Calculated properties

| formula | symmetry | system | functional | average volume per atom [Å3/atom] | measured |
|---|---|---|---|---|---|
| orthorhombic ordered WSi0.75Ge1.25 | Imm2, No. 44 | at 15 GPa | HISS+SOC | 13 | - |
| CsKH2 | R3m | - | B3LYP | 28 | - |
| L10 FePt | P4/mmm | +1% uniaxial strain along [100] | r2SCAN-L | 14 | unstrained FePt (P4/mmm): volume = 13.80 Å³/atom (diffraction) |
| Mo2PtCu | Pmm2 | - | r²SCAN | 14 | - |
| tetragonal Ni5Fe | P4/mmm, No. 123 | - | r²SCAN | 11 | - |
| tetragonal Rh4ZrMg2Ge | P4/mmm, No. 123 | - | rVV10 | 16 | - |
| tetragonal Ga2NiPd | P4/mmm, No. 123 | - | PET-OMat-S (machine-learned potential) | 14 | - |
| cubic SnRhMnTi | F-43m, No. 216 | - | HISS | 15 | - |